Computed values

Mg16ReSb7N24 [Pm], no spin by r2SCANh -> cell volume per atom 13.4 Å³/atom
V2In2N [R-3m] by DFT (r2SCAN) -> largest site-resolved magnetic moment 1.09 μ_B, μ_0M 0.00 T, absolute DOS spin polarization at E_F 0.00 %, FM stabilisation energy against the most favourable competing order -83 meV per magnetic atom
Pb2O3 [P2_1/c] by DFT (r2SCAN) -> cell volume per atom 17.7 Å³/atom [expt.: volume = 15.28 Å³/atom (diffraction)]
Ta5Cr2C5 [I4/mmm] by DFT (r2SCAN) -> rigidity modulus 191 GPa, modulus of elasticity 445 GPa